Calculated properties

[DFT (LDA)] In1 N1 Ti2 [P63/mmc]: density of electronic states g(E) within roughly 0.2 eV on either side of the Fermi level = 0.541 states/eV per atom
[DFT-PBEsol] ordered Zr0.5Ti0.5O2 [P21/m], at 6 GPa: calculated electronic band gap = 2.88 eV [experimental value: Zr0.5Ti0.5O2 (alloy, Pbcn) at ambient pressure: band gap = 3.65 eV (diffuse reflectance at room temperature)]
[PBE+U] Bi2 Co1 O6 Ti1 [C2/c]: magnetization M = 0.00 Bohr magnetons per atom
[PET-OMAD-S (machine-learned potential)] ordered GeS0.25Se0.75 [Pmmm]: modulus of rigidity (Hill average) = 32.62 GPa, VRH Young's modulus = 83.50 GPa
[DFT-PBE] ordered Ge0.6Si0.4 [R3m], -0.8% biaxial strain in the (0001) plane: hole conductivity effective mass (directional harmonic mean) = 0.099 m_0, strain energy = 1.721 meV/atom, half-trace of the in-plane stress tensor (compression negative) = -1.466 GPa
[PW91] GeSi2O6 [C222]: electron band mass = 0.54 m_0
[DFT-PBE] Pb3 Si3 Sn2 [R3m], +2% biaxial strain in the (0001) plane: volume per atom = 33.4 Å^3/atom
[DFT-PBEsol] Au1 Li3 [Fm-3m] (remark: without LO-TO splitting): highest optical phonon frequency at Γ = 376 cm^-1
[DFT-PBE] CSi3 [P-4m2], at 9 GPa (remark: without LO-TO splitting): highest optical phonon frequency at Γ = 666 cm^-1
[DFT-PBEsol] wurtzite aluminum phosphide [P63mc]: elastic stiffness constant C33 = 172.0 GPa, elastic stiffness constant C44 = 36.09 GPa
[DFT-r2SCAN] S2 Se2 Ta1 W1 [P3m1]: density of electronic states g(E) within roughly 0.4 eV on either side of the Fermi level = 0.318 states/eV per atom
[DFT-PBEsol] ordered Sc0.5Ga0.5N [P3m1], on the lattice of InGaN2: lowest optical-branch frequency at the BZ center (negative for an imaginary mode) = 137.2 cm^-1